First-principles data

[GW (G₀W₀@PBEsol)] 2H-CuGaO2 (No. 194): computed minimum direct band gap = 2.665 eV [measured: CuGaO2 (Pna21): band gap = 1.47 eV (powder, diffuse reflectance absorption edge)]
[DFT-PBEsol] cubic OZn (No. 216): computed minimum direct band gap = 0.579 eV [measured: band gap = 3.27 eV (zinc blende)]
[DFT-HSE06] cubic Ba2O6TiZr (No. 225), +3% strain along [001], no Poisson relaxation: computed minimum direct band gap = 3.803 eV
[DFT-PBEsol] rhombohedral In2N5Sc2Y (No. 160), uniaxial [1-100] strain of -0.75%: computed minimum direct band gap = 1.035 eV
[GFN1-xTB (tight binding)] 2H-WS2 (P63/mmc) (remark: doubtful: it relaxed to a cell whose proportions differ from the given one's by over 8%): computed minimum direct band gap = 2.152 eV [measured: smallest direct gap = 2.0 eV (300 K, A exciton transition energy, exciton binding not added)]
[GW (G₀W₀@PBE)] rhombohedral ordered AlP0.5As0.5 (No. 160), P = 8 GPa: computed minimum direct band gap = 2.902 eV
[PBE+D3(BJ)] trigonal S (No. 154): computed minimum direct band gap = 1.994 eV
[DFT-PBEsol] AgYO2 (P63/mmc), -1.5% biaxial strain in the (11-20) plane, other dimensions held: computed minimum direct band gap = 3.002 eV
[optB88-vdW] hexagonal ordered W0.5Mo0.5Se2 (No. 187): computed minimum direct band gap = 1.198 eV [measured: W0.5Mo0.5Se2 (alloy, P63/mmc): smallest direct gap = 1.56 eV (optical absorption at room temperature)]
[DFT (LDA)] orthorhombic ordered W0.75Mo0.25S2 (No. 44), -4.5% strain along [100], no Poisson relaxation: computed minimum direct band gap = 1.327 eV [measured: W0.75Mo0.25S2 (alloy, P63/mmc): optical gap = 1.9 eV (1 layer, reflectance contrast at room temperature)]
[HSE06@PBE] vacancy-ordered double perovskite Cs2TeCl6 (Fm-3m), -2% biaxial strain in the (001) plane: computed minimum direct band gap = 3.628 eV
[revPBE] rhombohedral B6N5P (No. 146): computed minimum direct band gap = 4.037 eV
[DFT-PBE] tetragonal ordered In0.75Ga0.25Te (No. 97), biaxially strained by +3% in the (001) plane, cell otherwise fixed: computed minimum direct band gap = 0.365 eV
[HSE06@PBE] WMoS4 (Pmma), on the lattice of WMoSe4: computed minimum direct band gap = 1.888 eV [measured: unstrained Mo0.5W0.5S2 (alloy, P63/mmc): smallest direct gap = 1.86 eV (300 K, A exciton transition energy, exciton binding not added)]
[HSE06@PBE] orthorhombic BaCsI3 (No. 62), -2.25% strain along [001], no Poisson relaxation: computed minimum direct band gap = 4.673 eV
[optB88-vdW] tetragonal Ge2HfO8Ti (No. 119): computed minimum direct band gap = 2.886 eV
[TPSS] cubic Ge3N4 (No. 220): computed minimum direct band gap = 1.487 eV
[DFT-PBEsol] hexagonal CSi (No. 187), uniaxial [1-100] strain of -2%: computed minimum direct band gap = 1.972 eV [measured: unstrained CSi (3C, F-43m): smallest direct gap = 5.8 eV (X5v-X1c critical point transition, assigned with band calculation, reflectivity)]
[DFT-PBEsol] monoclinic P2Pd (No. 15) (remark: doubtful): computed minimum direct band gap = 0.532 eV
[HSE06@PBE] monoclinic ordered GaP0.5As0.5 (No. 8), uniaxial [100] strain of +1.5%: computed minimum direct band gap = 1.731 eV [measured: GaP0.5As0.5 (alloy, F-43m): smallest direct gap = 2.04 eV (polycrystal, 1e+17 carriers per cm³, 300 K, electroreflectance)]
[DFT-HSE06] Bi4GeSe8Sn, freestanding sheet: computed minimum direct band gap = 0.492 eV
[HSEsol] ZnCl2, sheet, on the lattice of NiCl2: computed minimum direct band gap = 6.277 eV
[HSE06@PBE] tetragonal AlO4P (No. 82): computed minimum direct band gap = 7.658 eV
[HSE06@PBE] rhombohedral AlAsPY (No. 160): computed minimum direct band gap = 2.215 eV